First-principles data

When VSnS2Se2 in P3m1 is calculated with r2SCAN+D3(BJ), the lattice parameter a is 3.575 Å, the lattice parameter c is 11.91 Å, the theoretical density is 4.932 g/cm³, the mean nearest-neighbour (NN) spacing is 2.518 Å, the minimum first-shell distance around V is 2.395 Å and the longest V bond length in the first coordination shell is 2.573 Å.
We ran PET-OMAD-S (machine-learned potential) on Ge3Si3N8 in P-6 (-2.25% biaxial strain in the (0001) plane) and found that its strain energy is 16.14 meV per atom and its mean in-plane stress (negative in compression) is -10.18 GPa.
When RuIr2NbO8 in Imm2 is calculated with PBEsol, the lattice parameter a is 6.451 Å, the b lattice parameter is 6.567 Å, the lattice parameter c is 6.158 Å, the theoretical density is 8.993 g/cm³, the mean nearest-neighbour (NN) spacing is 1.971 Å and the minimum first-shell distance around O is 1.939 Å.
We ran LDA on HfGeO4 in Cmmm and found that its calculated E_gap is 1.53 eV.
We ran PBE on NaScTe2 in I4/mcm (at 1 GPa) and found that its hole effective mass m_h* harmonically averaged over directions is 0.543 mₑ.
When In6Se7 in P21/m is calculated with r2SCAN, the average volume per atom is 26.4 Å^3/atom. Experiment gives In6Se7 (P21) a volume of 25.55 Å³/atom (diffraction).
When CuZnS2 in P3m1 (+3% biaxial strain in the (0001) plane) is calculated with PET-MAD-S 1.6 (machine-learned potential), the lowest optical phonon frequency at Γ (imaginary shown as negative) is 69.38 1/cm.
When NaSrP in P-62m (+1% biaxial strain in the (0001) plane, other dimensions held) is calculated with PET-MAD-S 1.6 (machine-learned potential), the strain energy is 1.445 meV per atom and the mean in-plane stress (negative in compression) is 0.897 GPa.